DFT results

DFT-r2SCAN predicts that ScAsSe (space group P4/nmm, #129) has an E_form of -1.4 eV/atom.
r²SCAN+rVV10 predicts that K2Sr(CO3)2 (space group R-3m, #166) has an E_form of -2.2 eV/atom.
DFT-HSE06 predicts that silver tantalum oxide (AgTa3O8) (space group Ibam, #72) has an E_form of -2.6 eV/atom.
HSE06+D3 predicts that neodymium(III) sulfide (space group Pnma, #62) has an E_form of -2.4 eV/atom. In experiments on it, the formation enthalpy is -1191 kJ/mol (orthorhombic, 298 K).
r²SCANh gives rhodium diarsenide (space group P2_1/c, #14) an E_form of -0.6 eV/atom.
r²SCAN+U gives PrFe3(BO3)4 (space group R32) an E_form of -2.5 eV/atom.
r²SCAN+rVV10 gives strontium copper fluoride (Sr2CuF6) (space group Cmce, #64) an E_form of -3.5 eV/atom.
DFT-r2SCAN predicts that cesium cobalt oxide (Cs2CoO3) (space group Cmce, #64) has an E_form of -1.5 eV/atom.
DFT-r2SCAN gives CaMn(CO3)2 (space group R-3) an E_form of -2.1 eV/atom.
DFT-r2SCAN gives yttrium copper germanide (Y2CuGe) (space group Amm2, #38) an E_form of -0.7 eV/atom.
r²SCAN+rVV10 gives AuGa5Te8 (space group P-42m) an E_form of -0.3 eV/atom.
r²SCAN+rVV10 predicts that gallium tin bromide (Ga2SnBr6) (space group R3, #146) has an E_form of -0.8 eV/atom.
DFT-r2SCAN predicts that barium vanadium selenide (Ba2VSe4) (space group P2_1/m, #11) has an E_form of -1.7 eV/atom.
DFT-r2SCAN gives CuZn2InSe4 (space group I-42m) an E_form of -0.7 eV/atom.
DFT-r2SCAN predicts that scandium indium sulfide (Sc3InS6) (space group R3, #146) has an E_form of -1.8 eV/atom.
DFT-HSE06 gives Bi8In3Nb4SbO28 (space group P2/m, #10) (spin polarization neglected) an E_form of -1.7 eV/atom.
DFT-r2SCAN predicts that TiPt8 (space group I4/mmm) has an E_form of -0.5 eV/atom.
DFT-r2SCAN predicts that TlSn2Te3 (space group Immm) has an E_form of -0.3 eV/atom.
DFT-r2SCAN predicts that mercuric chromate (space group Cmcm, #63) has an E_form of -1.3 eV/atom.
DFT-r2SCAN gives cobalt gallium germanide (CoGaGe) (space group P2_1/m, #11) an E_form of -0.1 eV/atom.
DFT-r2SCAN gives zinc zirconium nitride (ZnZrN2) (space group I4_1/amd, #141) an E_form of -1.0 eV/atom.
DFT-r2SCAN predicts that praseodymium nickel antimonide (PrNi3Sb2) (space group C2/m, #12) has an E_form of -0.5 eV/atom.
DFT-r2SCAN predicts that hafnium zirconium nitride (HfZr5N3) (space group Cmmm, #65) has an E_form of -1.4 eV/atom.
DFT-r2SCAN predicts that intermetallic Gd3Ru2In4 (space group P-6, #174) has an E_form of -0.5 eV/atom.
DFT-r2SCAN predicts that molybdenum ruthenium oxide (Mo16Ru48O) (space group P3m1, #156) (spin polarization neglected) has an E_form of 0.1 eV/atom.
DFT-r2SCAN gives beta-silicon nitride (space group P6_3/m, #176) (spin polarization neglected) an E_form of -1.3 eV/atom. Experiment gives Si3N4 (P63/m) a formation enthalpy of -828 kJ/mol (powder, 298.15 K, fluorine combustion calorimetry).
DFT-r2SCAN predicts that beta1-trinickel silicide has an E_form of -0.4 eV/atom. As measured, it has a formation enthalpy of -149 kJ/mol (298 K).
HSE06+D3 predicts that indium aluminum phosphide (InAl2P3) (space group Cc, #9) has an E_form of -0.6 eV/atom.
r²SCAN+rVV10 gives Hg4Te3Se (space group P-43m) an E_form of -0.2 eV/atom.
DFT-r2SCAN gives intermetallic HfTaRe2 (space group Fm-3m, #225) an E_form of -0.5 eV/atom.
DFT-r2SCAN predicts that scandium vanadium boride (Sc17VB36) (space group R-3m, #166) has an E_form of -0.9 eV/atom.
r²SCAN+rVV10 gives strontium disilicide (space group P-3m1, #164) an E_form of -0.4 eV/atom. When SrSi2 (I41/amd) is measured, the formation enthalpy is -120.9 kJ/mol, or -0.4177 eV/atom (298 K, Knudsen effusion mass spectrometry and weight loss).